Computed values

BaSrZrTiO6 (Pmm2), -2.4% uniaxial strain along [001]
functional: DFT-PBEsol
electron effective mass m*: 0.59 m0

A15 Mo3Ge
functional: PET-OMAD-S (machine-learned potential)
E_f: -0.21 eV per atom
expt.: formation enthalpy = -21 kJ/mol

Hg2ZnS2Se (P3m1)
functional: Stillinger-Weber (force field)
remark: without LO-TO splitting
highest optical phonon frequency at Γ: 420 cm-1

ThTi2O6 (thorium titanate) (C2/c), +1% uniaxial strain along [010]
functional: DFT-PBEsol
V/N: 12.0 Å^3/atom
expt.: unstrained ThTi2O6 (C2/c): volume = 12.07 Å³/atom (diffraction)

hexagonal trisodium bismuthide (P6_3/mmc)
functional: DFT-PBEsol
lowest zone-center optical phonon frequency (negative if imaginary): 34.14 cm-1

CaMg2PBi (P3m1), +3.6% biaxial strain in the (11-20) plane, other dimensions held
functional: PBE0@PBE
calculated band gap Eg: 1.48 eV

PbCdH4 (P4/mmm), at 4 GPa
functional: DFT-PBE
volume change: -6.698 %

NbW4MoC6 (P-6m2)
functional: DFT-PBEsol
mean density of states in a window of roughly ±0.4 eV centred on EF: 0.267 states/eV per atom

NbCoSi (Pnma)
functional: DFT-PBE
net magnetization: 0.00 Bohr magnetons per atom

La2CoTiO6 (P4/mmm)
functional: RPBE
remark: doubtful
net magnetization: 0.07 Bohr magnetons per atom

TiWRuCu (P4mm)
functional: PET-OMat-S (machine-learned potential)
remark: without LO-TO splitting
highest optical phonon frequency at Γ: 269 cm-1

PbFCl (P6_3/mmc)
functional: SCAN
V/N: 20.5 Å^3/atom
expt.: PbFCl (P4/nmm): volume = 20.40 Å³/atom (diffraction)